Simulation summary

According to MS2, hexagonal CaGa2 (No. 191) has a calculated band gap of 0.00 eV. At the PBE+D3 level, rhombohedral Hg2SSe (No. 160) (at the lattice parameters of Cd2SSe) shows a calculated band gap of 0.00 eV. At the PBEsol level, trigonal MgO4Zn3 (No. 156) shows a calculated band gap of 1.11 eV. Experiment gives Mg0.25Zn0.75O (alloy, wurtzite, P63mc) a band gap of 3.8 eV (film, 300 K, optical absorption). According to LDA, a nanosheet of GeSb2Se4 (remark: doubtful: the gap is so narrow that the bands may be crossed or inverted) has a calculated band gap of 0.03 eV. At the PBE level, rhombohedral Si4Sn (No. 160) ((0001) in-plane biaxial strain of +1.2%) shows a calculated band gap of 0.16 eV. At the PBE0 level, In2AsP (P-4m2) shows a calculated band gap of 1.28 eV. According to MS2, In2VPO8 (Amm2) (+3.6% biaxial strain in the (001) plane) has a calculated band gap of 2.99 eV. At the LDA level, orthorhombic Ga5N2P3 (No. 44) (at 3 gigapascals) (remark: doubtful: the gap is so narrow that the bands may be crossed or inverted) shows a calculated band gap of 0.11 eV. At the LDA (VWN) level, cubic lithium bismuthide (ε_[111] = -1.5%, uniaxial) shows a calculated band gap of 0.39 eV. As measured, unstrained Li3Bi (Fm-3m) has a band gap of 0.7 eV (thermal gap). At the GW (G0W0 from PBEsol) level, beta-sodium disulfide ((11-20) in-plane biaxial strain of -3%) shows a calculated band gap of 2.86 eV. At the PBE+D3(BJ) level, trigonal S7SeTi2V2 (No. 156) (at the lattice parameters of V2Sn2S7Se) shows a calculated band gap of 0.00 eV. At the HSEsol level, Sc2AlGa3N6 (Cm) shows a calculated band gap of 3.07 eV.